Sn8Ba15KTe24 (P1) was studied in HSEsol, where its theoretical bandgap equals 0.0 eV.
MnCs4F6 (R-3c) was studied in r²SCAN+U, where its volume equals 23 Å3/atom.
Rh at the vanadium position in scheelite-type yttrium vanadate was studied in r²SCAN, against HSE06's band edges, where its position of the defect's donor level below E_CBM equals 2.60 eV, its acceptor level above the VBM equals 2.45 eV and its trap depth of the deepest defect level, relative to the nearest band edge equals 1.94 eV.
Li8Fe4O11 (P1) was studied in hybrid DFT (HSE06), where its theoretical bandgap equals 2.1 eV.
Ni4Ti3Mg (R-3m) was studied in DFT (r2SCAN), where its volumetric mass density equals 6.20 g cm⁻³, its energy above the convex hull of competing phases equals 45 meV per atom, its cohesive energy (E_coh) equals 4.62 eV/atom and its density of states at the Fermi level equals 0.75 per eV per atom.
B20 osmium monosilicide was studied in DFT (r2SCAN), where its net magnetic moment μ equals 0.0 μB/atom.
Within r²SCAN+rVV10, Y2Se5O13 (P-1) is found to have a net magnetic moment μ of 0.0 μB/atom.
In the lab, MoCoB (Pnma) shows a volume of 10.39 Å³/atom (diffraction). MoCoB (Pnma) (compare: mixture) was studied in DFT (LDA), where its V0 (LDA) equals 9.76 Å3/atom and its formation energy in the local density approximation equals -0.533 eV/atom.
Within DFT (r2SCAN), FeV2Ge (Ama2) is found to have a net magnetic moment μ of 0.0 μB/atom.
the Ru2YSi(150) surface (Cmcm) was studied in DFT (r2SCAN), where its specific surface energy equals 1.7 J/m².
the Ni3MgC(211) surface (Pm-3m) was studied in DFT (r2SCAN), where its specific surface energy equals 2.0 J/m².
Ti3O (P-31c) was studied in DFT (r2SCAN), where its net magnetic moment μ equals 0.0 μB/atom.
Within the study of adsorption in BEEF-vdW (on RPBE's structures), the Al3Fe2(110) surface (I4/mmm) (slab: large) is found to have a standard deviation of the nitrogen adsorption energy over the BEEF-vdW ensemble of 0.25 eV.
Within DFT (r2SCAN), the L10 IrV(101) surface is found to have an E_vac − EF of 4.5 eV.
Sr3Sb2Te2S4 (R-3m) was studied in DFT (r2SCAN), where its volume equals 29 Å3/atom.
Within r²SCAN+rVV10, the InSbTe3(0001) surface (R3m) is found to have a specific surface energy of 0.2 J/m².
dolomite-type BaSnB2O6 was studied in DFT (r2SCAN), where its energy separation to the next conduction band at the CBM equals 2.38 eV, its minimum splitting between the top two valence bands near the VBM equals 0.10 eV, its hole effective mass in the lightest direction equals 4.57 m0, its hole effective mass in the heaviest direction equals 9.33 m0, its energy separation between the VBM and the opposite-spin valence band edge equals 0.00 eV and its vertical energy spacing from the valence band edge to the next band below equals 0.31 eV.
the Cu9Si2O11N(011) surface (P1) was studied in DFT (r2SCAN) (remark: may be polar), where its specific surface energy equals 0.5 J/m².
caesium aluminate (Fd-3m) was studied in G₀W₀@r²SCAN, where its theoretical direct–fundamental quasiparticle gap difference (G₀W₀, electron–hole interaction neglected) equals 0.01 eV.
Within r²SCAN+U, AlNi8B15O32 (P1) is found to have a ΔHf of -2.3 eV/atom.
The (010) surface of Sr16Si7O29(NO3) (P1) was studied in DFT (r2SCAN), where its specific surface energy equals 0.8 J/m².
Within a learned potential, on slabs that it relaxed and DFT didn't, Au2Ag3 (C2/m) is found to have a ⟨γ⟩_Wulff (MLIP-relaxed slabs, not DFT-relaxed) of 1.378 J/m², a surface area share of the dominant form in the equilibrium morphology (slabs relaxed by ML potential, not DFT) of 27 %, a Wulff shape flatness (MLIP-relaxed slabs, no DFT relaxation) of 1, a Wulff shape elongation (MLIP-relaxed slabs, no DFT relaxation) of 1 and a Wulff shape sphericity (MLIP-relaxed slabs, no DFT relaxation) of 0.95.
Within r²SCAN+rVV10, In15CrSb8P8 (C2) is found to have a volumetric mass density of 5.31 g cm⁻³, an energy above the convex hull of competing phases of 74 meV per atom and a cohesive energy (E_coh) of 3.16 eV/atom.
GaZr2Y (P4/mmm) was studied in DFT (r2SCAN), where its bulk modulus equals 81 GPa.
Within DFT (r2SCAN), Cu5Pd (Cmmm) is found to have a volume of 12 Å3/atom.
Within DFT (r2SCAN), IrRu63 (Fmm2) is found to have a net magnetic moment μ of 0.0 μB/atom.
Sc6GeTe5 (C2/m) was studied in r²SCAN+rVV10, where its elongation of the equilibrium crystal habit equals 1.02, its equilibrium morphology flatness equals 1.007, its dominant facet family's share of the equilibrium crystal shape (ECS) area equals 60 %, its mean specific surface energy of the Wulff polyhedron equals 0.65 J/m², its formation energy at a particle size of 5 nm equals -1.168 eV/atom and its Wadell sphericity of the Wulff polyhedron equals 0.83.
The (010) surface of La3Ni (Pnma) (no spin) was studied in r²SCAN+rVV10, where its specific surface energy equals 1.0 J/m².
Within DFT (r2SCAN), the Sn3Hf5B(21-30) surface (P6_3/mcm) is found to have an E_vac − EF of 4.4 eV.
Within DFT (r2SCAN), Pd9Mn2Nb (P4/mmm) is found to have a volume of 15 Å3/atom.
Within DFT (r2SCAN), the Ga2Ag2Se3S(101) surface (C2) is found to have a specific surface energy of 0.4 J/m².
Within r²SCAN+rVV10, silver fluorosilicate (C2/m) is found to have a volume of 12 Å3/atom.